Simulation summary

| compound | space group | case | measured | theory | remark | volume [Å³ per atom] |
|---|---|---|---|---|---|---|
| Pt8PdAu3 | C2/m | - | - | PBEsol | - | 15.5 |
| NbMn | Pm-3m | - | - | vdW-DF | - | 14.9 |
| Ca3Al2S6 | R3 | - | - | r2SCAN | - | 24.9 |
| LiCuIn2Te3Se | Cm | - | - | HSE06 | - | 30.0 |
| SnPbSi2O8 | Cmmm | - | - | PBEsol | - | 10.3 |
| NaNO3 | R32 | - | NaNO3 (R-3c): volume = 12.48 Å³/atom (293 K, diffraction) | SevenNet-0 (machine-learned potential) | - | 13.4 |
| MgZn | Cmcm | - | - | r2SCAN | - | 17.7 |
| Na4AgCl5 | R-3m | - | - | HSE06 | - | 22.5 |
| Ba2SrSnO | P4/mmm | - | - | LAK | - | 32.2 |
| CdZr2Au3 | P4/mmm | - | - | PET-OMAD-S (machine-learned potential) | - | 18.7 |
| SiSn | P-6m2 | P = 0.5 GPa | - | GFN1-xTB (tight binding) | - | 27.1 |
| Sr2Ru4Ge2AsP | Amm2 | -1% isotropic strain within the (100) plane | - | HSEsol+SOC | - | 17.8 |
| Mo3Cr | Pm-3n | - | - | r2SCAN | - | 14.8 |
| TaPt8 | I4/mmm | - | - | EAM (force field) | - | 15.4 |
| SnPb2SSe2 | P-3m1 | - | - | MACE-MPA-0 (machine-learned potential) | - | 28.4 |
| La2Ag3Zn | Cm | - | - | vdW-DF2 | doubtful | 27.0 |
| CdSiN2 | I-42d | at 15 GPa | - | PET-OMat-S+D3(BJ) (machine-learned potential) | - | 11.0 |
| CsKAg2Te2 | P-3m1 | - | - | TM | - | 33.0 |
| In4Al2AsSb5 | P3m1 | +2% isotropic strain within the (0001) plane | - | TM | - | 32.3 |
| AgAuCuVTe4 | P222 | - | - | OFR2 | - | 28.3 |
| Rb3CdH5 | I4/mcm | +1.6% isotropic strain within the (001) plane | - | r2SCAN | - | 21.8 |
| Hf2Mn | I4/mmm | - | - | PBEsol | - | 17.2 |
| AgTeF6 | Fm-3m | +1.6% biaxial strain in the (111) plane | - | r2SCAN | - | 20.0 |
| YScGe2 | Amm2 | - | - | PBEsol | - | 20.4 |